Computed values

Q: What does BLYP give for an ultrathin sheet of Zr₂S₂SeTe (remark: doubtful)?
A: The ionisation energy is 4.74 eV.

Task: estimate the LDA result for the (112̄0) face of Cd₃S₂Se (P3̄m1) (3.9 Å film).
Answer: ionisation energy 5.49 eV

Task: estimate the LDA result for an ultrathin sheet of GeSnSTe (Amm2) (1 layer) (remark: doubtful).
Answer: ionisation energy 4.60 eV

Task: estimate the HSE06@PBE result for the (111) face of antifluorite lithium oxide (13.4 Å film).
Answer: ionisation energy 5.22 eV

Task: estimate the PBE result for the (11-20) surface of InGa2Sb2Bi (P3m1) (8.9 Å film).
Answer: ionisation energy 4.22 eV

Task: estimate the r²SCAN+D3(BJ) result for an ultrathin sheet of tetragonal tin monoxide (4 layers).
Answer: ionisation energy 4.34 eV
Experiment gives SnO (P4/nmm) an ionisation energy of 4.65 eV (film, p-type, measured in air, photoelectron spectroscopy in air).

Task: estimate the PBE result for a sheet of Bi3SbSe3Te3.
Answer: ionisation energy 5.37 eV

Q: What does r2SCAN give for the (010) surface of SnSiO4 (Cmmm) (9.7 Å film)?
A: The ionisation energy is 7.26 eV.

Task: estimate the r²SCAN+D3(BJ) result for an ultrathin sheet of copper(I) sulfate (Fddd) (1 layer).
Answer: ionisation energy 5.42 eV

Q: What does PBE give for the (11-20) surface of MgSiO3 (R3c) (7.3 Å film)?
A: The ionisation energy is 6.67 eV.

Q: What does PBE+D3(BJ) give for the (0001) face of alpha-quartz silica (9.1 Å film)?
A: The ionisation energy is 8.42 eV.
Experimentally, SiO2 (amorphous) has an ionisation energy of 9.4 eV.

Task: estimate the HSE06@PBE result for an ultrathin sheet of WSTe (R3m) (1 layer) (remark: doubtful).
Answer: ionisation energy 4.53 eV

Task: estimate the rev-vdW-DF2 result for an ultrathin sheet of GeSb₂Se₄ (R3m) (1 layer) (remark: doubtful).
Answer: ionisation energy 5.05 eV

Q: What does MS2 give for the (110) face of tetragonal silicon disulfide (9.5 Å film)?
A: The ionisation energy is 6.94 eV.

Q: What does PBEsol give for the (100) surface of BaTa2O6 (Pbam) (12.2 Å film)?
A: The ionisation energy is 5.87 eV.

Q: What does PBEsol give for the (010) surface of SiGe (Imm2) (7.9 Å film, hydrogen-capped)?
A: The ionisation energy is 4.53 eV.

Task: estimate the PBE result for the (100) face of In₂GaAs₃ (Imm2) (4.2 Å film).
Answer: ionisation energy 5.12 eV

Q: What does PBE give for the (110) face of LaSO (Cmce) (10.7 Å film)?
A: The ionisation energy is 3.50 eV.

Task: estimate the r2SCAN result for the (11-20) surface of SnSi2Ge3 (P3m1) (4.0 Å film, hydrogen-capped).
Answer: ionisation energy 5.12 eV

Task: estimate the PBEsol result for the (112̄0) face of In₂Ga₂AlAs₅ (R3m) (4.1 Å film).
Answer: ionisation energy 5.29 eV

Q: What does r2SCAN give for the (112̄0) face of CsLiS (P6₃/mmc) (8.5 Å film)?
A: The ionisation energy is 3.78 eV.

Task: estimate the r²SCAN+D3(BJ) result for an ultrathin sheet of Mg₃ICl₅ (P31m) (2 layers).
Answer: ionisation energy 7.51 eV

Q: What does PBEsol give for the (001) face of HZO (P2₁) (15.6 Å film)?
A: The ionisation energy is 4.53 eV.

Q: What does r2SCAN give for a sheet of MoSeTe (P63mc) (2 layers) (remark: doubtful)?
A: The ionisation energy is 4.23 eV.

Task: estimate the r2SCAN result for the (11-20) surface of AgCoO2 (R-3m) (4.3 Å film).
Answer: ionisation energy 4.83 eV

Q: What does LDA give for an ultrathin sheet of orthorhombic germanium monosulfide (2 layers)?
A: The ionisation energy is 5.12 eV.
Experiment gives GeS (orthorhombic (GeS-type, Pnma)) an ionisation energy of 5.7 eV (photoemission).

Task: estimate the PBEsol+SOC result for the (101̄0) face of wurtzite gallium phosphide (P6₃mc) (16.6 Å film).
Answer: ionisation energy 5.22 eV
In the lab, GaP (F-43m) shows an ionisation energy of 5.86 eV.

Task: estimate the HSE06@PBE result for a sheet of Janus SnSSe (P3m1) (1 layer) (remark: doubtful).
Answer: ionisation energy 6.77 eV

Q: What does r2SCAN give for the (010) surface of Si2N2O (Cmc21) (8.3 Å film)?
A: The ionisation energy is 6.76 eV.

Q: What does PBE give for the (010) surface of GeSiO4 (Cmmm) (9.3 Å film)?
A: The ionisation energy is 7.53 eV.

Task: estimate the PBEsol result for the (001) face of rocksalt silver chloride (16.8 Å film).
Answer: ionisation energy 5.59 eV
In the lab, AgCl (Fm-3m) shows an ionisation energy of 6 eV (photoemission threshold).

Q: What does PBE give for the (101̄0) face of indium nitride (12.4 Å film)?
A: The ionisation energy is 5.14 eV.